Simulation summary

1. ZnCo3Fe8O16 (P-4m2): r²SCAN+U B0 184 GPa
2. ZnInGeAs3 (Cm): r²SCAN+rVV10 B0 67 GPa
3. HfS2Cl2 (C2/m): r²SCAN+D4 B0 25 GPa
4. mullite-type PrMn2O5: r²SCAN+U B0 167 GPa
5. ZnTi4N3 (P63/mmc): r2SCAN B0 200 GPa
6. LaIrAl4 (Pmma): r2SCAN B0 100 GPa
7. NbCuGe (P4/nmm): r2SCAN B0 179 GPa
8. Pt4Au5 (I4/mmm): r2SCAN B0 202 GPa
9. CaCdSe2 (P-4m2): r²SCAN+rVV10 B0 44 GPa
10. Pd3Ge2 (Cmcm): r2SCAN B0 151 GPa
11. NaInSi2O6 pyroxene: r2SCAN B0 110 GPa [lab value: bulk modulus 109 GPa (single crystal, single-crystal X-ray diffraction in a diamond anvil cell to 7.83 GPa)]
12. Mo2TeSe3 (P3m1): r²SCAN+rVV10 B0 48 GPa
13. KNaPtTe2 (Cmc21): r²SCAN+rVV10 B0 29 GPa
14. Ho4As3S (I4/mmm): r2SCAN B0 90 GPa
15. Sc2Sn5 (Pmmn): PBEsol B0 70 GPa
16. Li2SrSiTe4 (I-42m): r²SCAN+rVV10 B0 30 GPa
17. RhTe2 (Pa-3): r²SCAN+rVV10 B0 109 GPa
18. BeCdSi2Sb4 (I-4): r2SCAN B0 56 GPa
19. ordoñezite (ZnSb2O6): r2SCAN B0 195 GPa
20. GaVO4 (Cmcm): r²SCAN+U B0 112 GPa
21. Mg4TeSe3 (R3m): r2SCAN B0 46 GPa
22. SrPd4Ga6 (P-6m2): r2SCAN B0 107 GPa
23. Hf2ZnN (Cmcm): r2SCAN B0 164 GPa
24. Mn4Fe2Ga3 (C2/m): r2SCAN B0 109 GPa